Calculated properties

According to r2SCAN, tetragonal Zn9Pt2Nd (space group No. 141) has a volume per atom of 15.9 Å3/atom.
According to r2SCAN, Rh5Pt2 (space group C2/m) has a volume per atom of 14.2 Å3/atom.
According to r2SCAN+rVV10, cubic Pb31CaSe32 (space group No. 221) has a volume per atom of 28.9 Å3/atom.
According to HSE06, monoclinic Sn3O4 (space group No. 14) has a volume per atom of 16.9 Å3/atom.
Experiment gives HfSiO4 (I41/amd) a volume of 10.73 Å³/atom (diffraction). At the r2SCAN level, scheelite-type HfSiO4 (space group No. 88) shows a volume per atom of 9.7 Å3/atom.
According to PBEsol, hexagonal Al3Th (space group No. 194) has a volume per atom of 20.8 Å3/atom.
According to r2SCAN, KNaSmNbO5 (space group P4/nmm) has a volume per atom of 14.8 Å3/atom.
According to r2SCAN+U, rhombohedral MoScO3 (space group No. 148) has a volume per atom of 11.9 Å3/atom.
Measurements on BiNiO5As (P-1) find a volume of 12.98 Å³/atom (diffraction). At the r2SCAN+U+rVV10 level, triclinic BiNiO5As (space group No. 2) shows a volume per atom of 12.8 Å3/atom.
At the r2SCAN level, triclinic Ni2Sc3 (space group No. 2) shows a volume per atom of 18.0 Å3/atom.
According to r2SCANh, tetragonal Sr24Ti7O40C (space group No. 119) has a volume per atom of 14.8 Å3/atom.
According to r2SCAN, cubic PtSc32Sb31 (space group No. 229) (spin polarization neglected) has a volume per atom of 23.5 Å3/atom.
According to r2SCAN, trigonal Bi2Ca2Se5 (space group No. 164) has a volume per atom of 28.6 Å3/atom.
At the r2SCAN+rVV10 level, Mg4CdSe5 (space group P3m1) shows a volume per atom of 26.5 Å3/atom.
At the r2SCAN level, Zr2V6Sb9 (space group P4/nmm) shows a volume per atom of 20.8 Å3/atom.
According to r2SCAN+rVV10, Hg8Zn3MnSe12 (space group P1) has a volume per atom of 26.8 Å3/atom.
Experiment gives TiS (R-3m) a volume of 14.86 Å³/atom (diffraction). At the r2SCAN level, tetragonal TiS (space group No. 129) shows a volume per atom of 16.2 Å3/atom.
As measured, Y2SiO4(CO3) (P-1) has a volume of 11.28 Å³/atom (diffraction). According to r2SCAN, Y2SiO4(CO3) (space group P-1) has a volume per atom of 11.4 Å3/atom.
According to HSE06, MgZn7In8P8S8 (space group P1) has a volume per atom of 23.3 Å3/atom.
According to r2SCAN, hexagonal InHf2B (space group No. 194) has a volume per atom of 19.0 Å3/atom.
At the r2SCAN level, monoclinic ordered IrSn0.0625Si0.9375 (space group No. 8) shows a volume per atom of 14.4 Å3/atom.
At the r2SCAN level, hexagonal Ti3Se4 (space group No. 176) shows a volume per atom of 21.8 Å3/atom.
At the r2SCAN level, ZrMn2 (space group R-3m) shows a volume per atom of 16.6 Å3/atom.
According to r2SCAN+rVV10, NiAs-type ScTe has a volume per atom of 25.3 Å3/atom.